DFT results

When LiO4PtRh (Imma, orthorhombic) is calculated with r2SCAN meta-GGA, the compression modulus is 122 GPa.
We ran the study of adsorption in HSE06 (starting from r²SCAN+rVV10's structures) on the (001) facet of Bi11Ni8Sc11 (C2, monoclinic) and found that its carbon adsorption energy calculated with the HSE06 hybrid functional is 2.86 eV.
We ran r2SCAN meta-GGA on the (001) surface of Pd2Cu8Be9Pb (P4/nmm) and found that its vacuum work function is 4.16 eV.
When Ca5N3 (C2/c) is calculated with r²SCAN+rVV10, the crystal density is 2.58 g/cm3, the atomization energy per atom is 4.07 eV atom⁻¹ and the Fermi-level density of states is 0.184 per eV per atom.
We ran r²SCAN+U on the (310) facet of CuNbO3 (C2/m, monoclinic) and found that its surface energy σ is 0.65 J/m2.
When BiCCaFO4 (Pca2_1, orthorhombic) is calculated with a hybrid's calculation of manganese's light (HSE06 ΔSCF on r²SCAN+U's structure, scaled to measurement), the Eem(Mn²⁺) is 2.28 eV.
We ran r2SCAN meta-GGA on the (10-11) facet of Be8CoCu3 (R3m, rhombohedral) and found that its surface energy σ is 2.37 J/m2.
When ZrGe2 (P6222) is calculated with r2SCAN meta-GGA, the crystal density is 7.23 g/cm3, the E_compound − E_competing phases is 118 meV/atom, the atomization energy per atom is 4.99 eV atom⁻¹ and the Fermi-level density of states is 0.37 per eV per atom.
We ran r²SCAN+rVV10 on NaLiSnTe2 (Pnma) and found that its formation enthalpy is -0.75 eV atom⁻¹.
When ordered In0.25Al0.75Sb (Pmn2_1, orthorhombic) is calculated with r2SCAN meta-GGA, the optical dielectric constant calculated with r2SCAN is 10.73.
We ran the study of a defect (r²SCAN+rVV10, along one configuration coordinate) on lithium incorporated on the magnesium sublattice (LiMg) in Al2MgS2Te2 (R-3m, rhombohedral) and found that its full width at half-maximum (FWHM) of the defect-related PL band at 300 K is 0.37 eV and its Huang–Rhys parameter S of the defect center is 11.8.
We ran r²SCAN+rVV10 on Cs3B11CH2 (I4mm) and found that its crystal density is 3.94 g/cm3, its E_compound − E_competing phases is 56 meV/atom and its atomization energy per atom is 5.09 eV atom⁻¹.
When Bi2O11S3 (Cc, monoclinic) is calculated with r2SCAN meta-GGA, the shear modulus G is 25 GPa and the E is 61 GPa.
When CuLi2O4P (Cmcm, orthorhombic) is calculated with r2SCAN meta-GGA, the self-trapped hole (STH) binding energy is 1.20 eV and the STH level depth is 2.44 eV.
When CdAl2SiSb4 (I-42m) is calculated with an optimally tuned hybrid with spin-orbit coupling, the computed E_gap is 1.32 eV.
When N5O2Zr5 (C2/m, monoclinic) is calculated with r2SCAN meta-GGA, the formation enthalpy is -2.27 eV atom⁻¹.